Simulation summary

SnHfCa2O6 in C2/m, No. 12 by DFT-LDA => average volume per atom 12.3 Å3/atom
LiBaSb in P-6m2 by AM05 => average volume per atom 31.3 Å3/atom [measured: LiBaSb (P63/mmc): volume = 31.22 Å³/atom (293 K, diffraction)]
CdPb3Se4 in Pm-3m by GGA-PBEsol => average volume per atom 27.0 Å3/atom
Al3InSb2P2 in P3m1, No. 156 by r²SCAN => average volume per atom 26.1 Å3/atom